Formula; Space group; Case; Theory; Result; experiment
SeO2Cl2; No. 43; -; r²SCAN0; calculated smallest direct gap 5.119 eV; -
Cd2Zn2Se3Te; No. 5; +1% biaxial strain in the (001) plane, other dimensions held; GW (G₀W₀@r²SCAN); calculated smallest direct gap 1.623 eV; -
Tl2CdSiS4; No. 121; on the lattice of Tl2CdGeS4; GLLB-SC; calculated smallest direct gap 2.442 eV; -
CFN; No. 129; -; DFT-LDA; calculated smallest direct gap 6.112 eV; -
Mg3Hg2STe4; No. 160; +3% uniaxial strain along [1-100], other dimensions held; DFT (PBEsol); calculated smallest direct gap 0.252 eV; -
PbNb6O16; No. 38; -; hybrid DFT (HSE06); calculated smallest direct gap 3.559 eV; -
Li3RhH6; No. 12; -; MS2; calculated smallest direct gap 4.219 eV; -
C6H16ClIN2Zn; C2/c; at 2 GPa; r²SCAN+D3(BJ); calculated smallest direct gap 5.243 eV; -
titanium nitride bromide (TiNBr); No. 166; -; DSH; calculated smallest direct gap 2.826 eV; -
Mg3CdPbSeTe4; No. 8; on the lattice of Mg3CdHgSeTe4; GW (G₀W₀@r²SCAN); calculated smallest direct gap 2.566 eV; -
SnC2N2Se2; No. 2; at 1 GPa; hybrid DFT (HSE06); calculated smallest direct gap 2.881 eV; -
PdPtSi2S6; No. 8; -; r²SCAN+rVV10; calculated smallest direct gap 1.621 eV; -
ZrAs2O6F2; P-3m1; +1.2% uniaxial strain along [0001]; evGW0@r²SCAN; calculated smallest direct gap 7.347 eV; -
CuNbO3; P21/c; +2% biaxial strain in the (001) plane, other dimensions held; hybrid DFT (HSE06); "calculated smallest direct gap 2.058 eV; median energy of the optical transitions 6.059 eV"; unstrained CuNbO3 (C2/m): smallest direct gap 2.09 eV (powder, diffuse reflectance)
barium stannate (BaSnO3); No. 148; -; BLYP+D3; calculated smallest direct gap 2.614 eV; BaSnO3 (Pm-3m): smallest direct gap 3.5 eV (single crystal, onset of direct absorption, approximate, ellipsometry)
Al2STe2; No. 44; -; hybrid DFT (HSE06); "calculated smallest direct gap 3.477 eV; shear modulus (Hill average) 16.80 GPa; Young's modulus (Hill average) 40.69 GPa; Poisson's ratio (Hill average) 0.211; longitudinal speed of sound in a polycrystal 3.465 km/s; transverse speed of sound in a polycrystal 2.098 km/s"; -